First-principles data

According to DFT (PBEsol), AlB2-type zirconium diboride [P6/mmm] has an average DOS within approximately ±0.4 eV of the Fermi level of 0.093 states/eV per atom, an arithmetic mean of the Voigt and Reuss shear moduli of 240.6 GPa, a Young's modulus E in the Hill approximation of 546.7 GPa, an elastic modulus C11 of 584.5 GPa, an elastic modulus C12 of 58.99 GPa and an elastic modulus C13 of 130.5 GPa. Experiment gives it a shear modulus of 220 GPa (ceramic), a Young's modulus of 450 GPa (ceramic), a C11 of 567.8 GPa (single crystal, 300 K), a C12 of 56.9 GPa (single crystal, 300 K) and a C13 of 121 GPa (hexagonal).
At the DFT (PBEsol) level, cubic BAs [F-43m] (+3% biaxial strain in the (001) plane, other dimensions held) shows an average nearest-neighbor distance of 2.109 Å, a shortest As–neighbor distance in the first coordination shell of 2.109 Å and a longest As–neighbour distance in the first coordination sphere of 2.109 Å.